First-principles data

FeSi-type RuGe, under biaxial strain of -3% in the (001) plane
functional: optB88-vdW
theoretical energy band gap: 0.0 eV
experiment: unstrained RuGe (B20 cubic, P213): band gap 0.15 eV (ceramic, electrical resistivity)

ordered In₀.₂₅Ga₀.₇₅N (Pc, no. 7)
functional: GLLB-SC
directional harmonic mean hole mass ⟨1/m_h*⟩⁻¹: 0.434 m₀

ordered SnS₀.₅Se₀.₅ (R3̄m, no. 166), under biaxial strain of -3% in the (101̄0) plane
functional: DFT (PBE)
remark: without LO-TO splitting
highest optical phonon frequency at Γ: 184 1/cm

CoAsO₃ (R3c, no. 161), under biaxial strain of +2% in the (0001) plane
functional: DFT (PBEsol)
E_strain: 7.549 meV per atom
⟨σ_∥⟩ (tension positive): 5.760 GPa
density of states within about 0.2 eV of the Fermi energy: 0.266 states/eV per atom

KMnBi (P4/nmm, no. 129)
functional: CHGNet 0.3.0 (machine-learned potential)
average volume per atom: 33 Å³/atom

WC-type molybdenum phosphide
functional: DFT (PBEsol)
lattice parameter a: 3.210 Å
unit-cell edge length c: 3.175 Å
mass density: 7.441 g cm⁻³
average nearest-neighbor distance ⟨d_NN⟩: 2.440 Å
minimum first-shell coordination distance d_min of Mo: 2.440 Å
maximum first-shell bond length around molybdenum: 2.440 Å
experiment: a = 3.222, c = 3.191 Å (hexagonal), density 7.5 g/cm³

HfVS₄ (C2/m, no. 12), ferromagnetic
functional: PBE+D3(BJ)
density of states within about 0.4 eV of the Fermi energy: 0.491 states/eV per atom
spin polarization near the Fermi level: 69.46 %
largest local spin magnetic moment μ_spin: 1.016 Bohr magnetons

MoSiC₂ (P4̄m2, no. 115)
functional: AM05
theoretical energy band gap: 0.0 eV